Simulation summary

We ran HSE06 on tetragonal Li₂O (space group P4₂/mnm) and found that its lattice parameter a is 4.271 Å and its unit cell dimension c is 3.052 Å.
When rhombohedral ZnPt₂Rh(101̄0) (space group R3̄m) (film thickness 7.9 Å) is calculated with PBEsol, the electronic density of states near the Fermi level (within about 0.2 eV) is 1.195 states/eV per atom and the largest single-site spin moment (m_max) is 0.000 μB.
We ran PBEsol on tetragonal FeHfScMg (space group P4mm) and found that its electronic density of states near the Fermi level (within about 0.4 eV) is 0.833 states/eV per atom.
When monoclinic CuRbO₂(100) (space group C2/c) (film thickness 15.9 Å) is calculated with HSE06, the computed direct band gap is 2.320 eV.
When the (10-10) surface of BaCu2Al (space group R-3m) (3.7 Å film) is calculated with HSE06, the electronic density of states near the Fermi level (within about 0.2 eV) is 0.519 states/eV per atom.
We ran optB88-vdW on Sb substituting for As in CdSnPAs (space group I212121) (1 in 8) (remark: doubtful: it includes the strain energy of another functional's geometry) and found that its ΔE_sub is 0.4 eV.
We ran vdW-DF3-opt1 on orthorhombic Ta₃B₄ (space group Immm) and found that its electronic density of states near the Fermi level (within about 0.4 eV) is 0.275 states/eV per atom.
When tetragonal NbNaKOF₅ (space group P4/nmm) is calculated with r2SCAN, the lattice parameter a is 5.900 Å, the unit cell dimension c is 8.492 Å, the theoretical density is 2.989 g/cm3, the ⟨d_NN⟩ is 2.063 Å and the shortest interatomic distance is 1.725 Å. As measured, it has a = 5.914, c = 8.511 Å (single crystal, 100 K, single-crystal X-ray diffraction).
We ran SOGGA11 on a mercury-on-cadmium substitution (Hg_Cd) (site 1 of 2) in orthorhombic ordered Mg₀.₂₅Cd₀.₇₅Te (space group Pmm2) (1 of 12 replaced) and found that its computed maximum bandgap in the neighbourhood of the Fermi energy is 2.053 eV and its computed HOMO-LUMO gap is 2.053 eV.
When Ti3Ir2In3 (space group P-62m) is calculated with r²SCAN+SOC, the electronic density of states near the Fermi level (within about 0.2 eV) is 0.339 states/eV per atom.
When the (110) surface of ZnSiSb2 (space group I-42d) (12.8 Å film) is calculated with LDA, the computed direct band gap is 0.631 eV.
We ran MACE-MPA-0 (machine-learned potential) on rhombohedral V₂TiHfN₄(112̄0) (space group R3m) (film thickness 6.0 Å) and found that its surface formation energy is 2.0 J/m2.
When a neutral Ge vacancy (site 1 of 2) in SnGe3Si6 (space group I-4m2) (30-atom cell) is calculated with LDA, the computed HOMO-LUMO gap is 0.000 eV.
When a neutral zinc antisite on the scandium site (Zn_Sc) (next to 1 Ni, 6 Sc and 7 Zn) in orthorhombic Zn₅NiSc₆ (space group Cmmm) (36-atom cell, μ_i = μ_i(pure element)) is calculated with HSE06 (remark: doubtful: it includes the strain energy of another functional's geometry), the E_form is 0.7 eV.
We ran HSE06 on a neutral calcium vacancy (V_Ca) in tetragonal CaSO₄ (space group I4₁/a) (24-atom supercell) and found that its computed maximum bandgap in the neighbourhood of the Fermi energy is 7.325 eV, its computed HOMO-LUMO gap is 0.099 eV, its cell spin magnetic moment is 2 μB and its largest single-site spin moment (m_max) is 0.211 μB.
We ran SCAN+rVV10 on a lead-on-titanium substitution (Pb_Ti) in trigonal PdTiTe₄ (space group P3̄m1) (1 of 4 replaced) and found that its ΔE_sub is 1.9 eV.
When orthorhombic ordered Cu₂Si₀.₅Ge₀.₅ (space group Imma) is calculated with PET-OMAD-S (machine-learned potential), the highest Gamma-point phonon wavenumber of the calculated cell is 323.1 cm⁻¹ and the formation energy referenced to the P4/nmm phases of Cu₂Ge and Cu₂Si is 5.512 meV atom⁻¹.
We ran HSE06 on hexagonal PtV₃Zr₂(101̄0) (space group P6₃/mmc) (film thickness 8.8 Å) and found that its computed E_gap is 0.0 eV.
We ran r2SCAN on tetragonal CuW₄Ta₅(110) (space group P4/mmm) (film thickness 4.5 Å) and found that its surface formation energy is 2.9 J/m2.
When tetragonal Zn₄IrY₅ (space group P4/mmm) is calculated with r2SCAN, the lattice parameter a is 3.529 Å, the unit cell dimension c is 17.72 Å, the theoretical density is 6.760 g/cm3, the ⟨d_NN⟩ is 3.038 Å and the shortest interatomic distance is 2.975 Å.
When hexagonal PtMnGe (space group P6̄m2) is calculated with PBEsol, the electronic density of states near the Fermi level (within about 0.2 eV) is 0.472 states/eV per atom, the average v_F is 4.662 10⁵ m/s, the spin polarization near the Fermi level is -31.85 %, the shear modulus (VRH average) is 36.74 GPa, the Young's modulus E in the Hill approximation is 102.1 GPa and the elastic tensor component C11 is 248.2 GPa.
When TaRh6Pt5 (space group Cmmm) is calculated with r²SCAN+SOC, the electronic density of states near the Fermi level (within about 0.4 eV) is 1.054 states/eV per atom.
We ran PBEsol on tetragonal Au₂Ca₂Ba(100) (space group I4/mmm) (film thickness 7.2 Å) and found that its work function is 2.8 eV.
When orthorhombic Nb₅TiC₂As₂ (space group Amm2) is calculated with PET-MAD-S 1.6 (machine-learned potential), the shear modulus (VRH average) is 88.72 GPa, the Young's modulus E in the Hill approximation is 227.9 GPa, the highest Gamma-point phonon wavenumber of the calculated cell is 643.6 cm⁻¹, the formation energy referenced to the Cmcm phases of Nb₃CAs and Ti₃CAs is -14.58 meV atom⁻¹, the ν (Hill average) is 0.285 and the longitudinal acoustic velocity (polycrystalline average) is 6.141 km s⁻¹.
When a neutral tin antisite on the scandium site (Sn_Sc) in trigonal Sn₂Al₃CoSc₃ (space group P31m) (27-atom supercell) is calculated with HSE06, the electronic density of states near the Fermi level (within about 0.4 eV) is 0.297 states/eV per atom.
We ran HSE06 on orthorhombic InNi₅(100) (space group Cmmm) (film thickness 3.6 Å) and found that its net magnetic moment μ is 0.8 μB per atom.
When trigonal AgLuTe₂(101̄0) (space group P3̄m1) (film thickness 11.1 Å) is calculated with r²SCAN+SOC, the IP is 5.2 eV.
We ran PET-OMat-S (machine-learned potential) on a neutral gallium vacancy (V_Ga) (site 3 of 4) in orthorhombic Ga₃AsSb₂ (space group Pmm2) (24-atom cell, μ_i = μ_i(pure element)) and found that its E_form is 2.3 eV.
When the (110) surface of Pt4Ag5 (space group I4/mmm) (12.0 Å film) is calculated with PET-OMAD-S (machine-learned potential), the surface formation energy is 1.8 J/m2.
When a copper-on-iron substitution (Cu_Fe) in trigonal Co₂Fe (space group P3̄m1) (1 of 12 replaced) is calculated with r²SCAN+rVV10, the electronic density of states near the Fermi level (within about 0.4 eV) is 0.712 states/eV per atom, the spin polarization near the Fermi level is -61.59 %, the cell spin magnetic moment is 77.13 μB and the largest single-site spin moment (m_max) is 3.023 μB.
We ran PBEsol on a cobalt-on-nickel substitution (Co_Ni) (next to 9 Ni and 3 Pd) in rhombohedral Ni₂PdPt (space group R3̄m) (x_Co = 25%) and found that its lattice parameter a is 2.647 Å, its unit cell dimension c is 50.99 Å, its mean distance between the dopant and its 12 nearest neighbours is 2.577 Å and its relative change in mean atomic volume is 0.097 %.
We ran HSEsol on tetragonal Au₂Y (space group I4/mmm) and found that its electronic density of states near the Fermi level (within about 0.2 eV) is 0.298 states/eV per atom and its average v_F is 7.609 10⁵ m/s.